Within GGA-PBEsol, CoPtCu intermetallic (space group P3m1) (constrained to the CoAgCu lattice) is found to have a net magnetic moment μ of 0.00 μ_B/atom.

MnAuAl$_4$ intermetallic (space group I422) (-0.75% [001] uniaxial strain) was studied in GGA-PBE, where its net magnetic moment μ equals 0.38 μ_B/atom.

MnCo$_3$Ni intermetallic (space group R3m) (at a pressure of 2 GPa) was studied in GGA-PBEsol, where its net magnetic moment μ equals 0.85 μ_B/atom.

Within GGA-PBEsol, ZnNi$_2$O$_4$ (zinc nickel oxide) (space group Imma) (-2.25% [100] uniaxial strain, lateral dimensions fixed) is found to have a net magnetic moment μ of 0.12 μ_B/atom.

Within GGA-PBEsol, FePt2Ni (space group Pmmm) is found to have a net magnetic moment μ of 1.03 μ_B/atom.

Within r2SCAN meta-GGA, L10 iron palladium (at a pressure of 10 GPa) is found to have a net magnetic moment μ of 1.73 μ_B/atom. Experiment gives Fe0.5Pd0.5 (alloy, Fm-3m) at ambient pressure a saturation moment per atom of 1.586 μB.

Cr$_2$FeCoO$_6$ (chromium iron cobalt oxide) (space group R3) was studied in GGA-PBEsol, where its net magnetic moment μ equals 1.05 μ_B/atom.

Within RPBE, Nb$_3$Cr$_2$N$_5$ (niobium chromium nitride) (space group C2/m) is found to have a net magnetic moment μ of 0.54 μ_B/atom.

Within SCAN, Ba2MnNiO6 (space group P4/mmm) (+1% uniaxial strain along [110]) is found to have a net magnetic moment μ of 0.52 μ_B/atom.

Re2SeTe3 (space group P3m1) was studied in GGA-PBE, where its net magnetic moment μ equals 0.08 μ_B/atom.

Within PBE+U, K2Ti6V2O17 (space group C2/m) is found to have a net magnetic moment μ of 0.07 μ_B/atom.

Within r2SCAN meta-GGA, B2 MnPd (space group Pm-3m) is found to have a net magnetic moment μ of 0.00 μ_B/atom.

Within r2SCAN meta-GGA, NaCr$_2$S$_4$ (sodium chromium sulfide) (space group P2/m) is found to have a net magnetic moment μ of 0.72 μ_B/atom.

NiSc$_2$O$_4$ (nickel scandium oxide) (space group I4/mmm) was studied in r2SCAN+rVV10, where its net magnetic moment μ equals 0.27 μ_B/atom.

Within PW91, Fe2P (space group Fm-3m) is found to have a net magnetic moment μ of 0.67 μ_B/atom. In the lab, Fe2P (hexagonal Fe2P type, P-62m) shows a saturation moment per atom of 0.9567 μB (magnetisation).

AlCr$_2$SbSe$_6$ (space group R3) was studied in GGA-PBE, where its net magnetic moment μ equals 0.60 μ_B/atom.

NiPtF$_6$ (nickel platinum fluoride) (space group R$\bar{3}$) ((0001) in-plane biaxial strain of -0.75%) was studied in DFT-LDA, where its net magnetic moment μ equals 0.25 μ_B/atom. In experiments on unstrained NiPtF6 (LiSbF6 type, R-3), the saturation moment per atom is 0.136 μB (4.2 K, magnetization vs 1/H).

Mn$_3$CoNi$_2$P$_3$ (manganese cobalt nickel phosphide) (space group Amm2) was studied in GGA-PBEsol, where its net magnetic moment μ equals 0.85 μ_B/atom.

manganic phosphate (space group Cmcm) ((001) in-plane biaxial strain of +1%) was studied in GGA-PBEsol, where its net magnetic moment μ equals 0.67 μ_B/atom.

Within GGA-PBE, Sc$_3$Fe$_4$IrC$_2$ (scandium iron iridium carbide) (space group P4/mbm) is found to have a net magnetic moment μ of 0.12 μ_B/atom.

KNaNiF$_4$ (potassium sodium nickel fluoride) (space group Fmm2) ((001) in-plane biaxial strain of -1.5%) was studied in r2SCAN meta-GGA, where its net magnetic moment μ equals 0.00 μ_B/atom.

Ru3Co2Ni (space group P-3m1) was studied in r2SCAN meta-GGA, where its net magnetic moment μ equals 0.97 μ_B/atom.

Fe$_3$Au$_3$O$_8$ (iron gold oxide) (space group R32) ((0001) in-plane biaxial strain of -3%) was studied in GGA-PBEsol, where its net magnetic moment μ equals 0.57 μ_B/atom.

MgCu2-type Fe$_2$Zr was studied in PW91, where its net magnetic moment μ equals 0.95 μ_B/atom. As measured, Fe2Zr (Fd-3m) has a saturation moment per atom of 1.07 μB (C15).